Crystal  Space group  Theory  Volume [Å³/atom]  observed
Ga1 Sc1  Pm-3m, no. 221  r2SCAN meta-GGA  18.6  Ga1 Sc1 (Cmcm): volume = 19.98 Å³/atom (diffraction)
Ag1 Ca1 Ge1  Pnma, no. 62  r2SCAN meta-GGA  21.4  -
Ca3 In1 Zn2  P4/mmm, no. 123  r2SCAN meta-GGA  25.7  -
Sc3Ni3Zn  Cmcm  r2SCAN meta-GGA  15.9  -
As1 Hf4 Si1  P4/mcc, no. 124  r2SCAN meta-GGA  18.7  -
Pt1 S1 Se2 Y4  P2/m, no. 10  r2SCAN meta-GGA  23.8  -
Au3 Hf2 Ir1  P4mm, no. 99  r2SCAN meta-GGA  17.9  -
K4 O8 Pb3  R-3m, no. 166  r2SCAN meta-GGA  17.8  -
Ba1 Fe1 O6 Rh1  P312, no. 149  r²SCAN+U  14.2  -
Br5 Cl1 Hf1 Tl2  I4mm, no. 107  r²SCAN+rVV10  30.6  -
Br8 Cr1 Li3 Na3  C2/m, no. 12  r²SCAN+U+rVV10  24.0  -
HfFe5B2  Immm  r2SCAN meta-GGA  11.0  -
Ni1 Ta8  I4/mmm, no. 139  r2SCAN meta-GGA  17.2  -
Cu2 Zn1  Cmcm, no. 63  r2SCAN meta-GGA  12.1  -
Ca2Nb2O7  P-1  r2SCAN meta-GGA  14.8  Ca2Nb2O7 (Pna21): volume = 12.72 Å³/atom (diffraction)
Ca1 F5 Ga1  C2/c, no. 15  r2SCAN meta-GGA  14.0  -
K2InGa3I6  C2/m  r²SCAN+rVV10  38.5  -
Am1 Bi1 Fe1 Mn1 O6  P21, no. 4  r²SCAN+U  11.8  -
In2 La1 Y3  Pmc21, no. 26  r2SCAN meta-GGA  29.5  -
Ta7Cr6  R-3m  r2SCAN meta-GGA  15.2  -
Ge1 W1 Zr1  Pnma, no. 62  r2SCAN meta-GGA  17.5  -
EuGdMg2  P4/mmm  r2SCAN meta-GGA  30.3  -
Cr1 Ni1 Pt2  I4/mmm, no. 139  r2SCAN meta-GGA  13.7  -
Pt1 U1  Cmcm, no. 63  r2SCAN meta-GGA  22.9  volume = 21.93 Å³/atom (diffraction)
Ag2 Cl8 Na1 Te1  P2/m, no. 10  r²SCAN+rVV10  25.2  -
Mn3 Pt4 Sc1  Pmma, no. 51  r2SCAN meta-GGA  15.5  -
H1 O1 U1  F-43m, no. 216  r2SCAN meta-GGA  13.6  -
La1 Pr2 Te6 Tl3  C2/m, no. 12  r²SCAN+rVV10  36.7  -
Cs1 F8 Hg2  Immm, no. 71  r2SCAN meta-GGA  20.1  -
HfTiNi2Ge4  P4mm  r2SCAN meta-GGA  15.1  -
K3U2NpO9  P-3m1  r2SCAN meta-GGA  15.9  -
Np1 O6 Pu1 Sr2  P21/c, no. 14  r2SCAN meta-GGA  15.8  -